DFT results

Crystal & Symmetry & System & Functional & Result & measured \\
\hline
BPO4NH3 & P3 & - & r²SCAN+D4 & magnetic moment per atom 0.0 μB/atom & - \\
CuLaBaSe3 & Pnma & - & r²SCAN & density 5.98 g/cm^3; cohesion energy 4.78 eV atom⁻¹ & - \\
CrFeMg14O16 & Pmmm & - & r²SCAN+U & modulus of rigidity 118 GPa; elastic modulus 286 GPa & - \\
Ba8Al10O5(BO3)12 & P-1 & - & r²SCAN & cell volume per atom 13 Å3/atom & - \\
Zn2Mg4As2Te3 & R-3m & - & r²SCAN+rVV10 & density 5.08 g/cm^3; energy relative to competing phases 20 meV/atom; cohesion energy 2.94 eV atom⁻¹ & - \\
ZnDyCsSe3 & Cmcm & Ca incorporated on the Dy sublattice & the study of a defect (r²SCAN+rVV10, against HSE06's band edges, with one trapped carrier's self-interaction removed) & E_f(defect) at EF = (EV + EC)/2 for the most favorable chemical potentials -0.32 eV & - \\
ZnEu2Ca & P4/mmm & - & r²SCAN & density 4.93 g/cm^3; energy relative to competing phases -5 meV/atom; cohesion energy 2.13 eV atom⁻¹; N(EF) 0.78 per eV per atom & - \\
ordered Hf0.5Zr0.5O2(111) surface & P2_12_12_1 & - & r²SCAN & surface energy σ 1.4 J/m2 & - \\
ErCs3As2 & Pccm & - & r²SCAN & heat of formation -0.9 eV atom⁻¹ & - \\
Ir9HgSn8Te2 & P-3m1 & - & r²SCAN & density 12.20 g/cm^3; cohesion energy 4.98 eV atom⁻¹; N(EF) 0.418 per eV per atom & - \\
Al (aluminium) & Pm & NSP calculation & r²SCAN & cell volume per atom 18 Å3/atom & Al (Fm-3m): volume 16.60 Å³/atom (diffraction) \\
Cr9Si2O15(CH3)2(BO3) & P-1 & - & r²SCAN+U+rVV10 & density 3.62 g/cm^3; energy relative to competing phases 47 meV/atom & - \\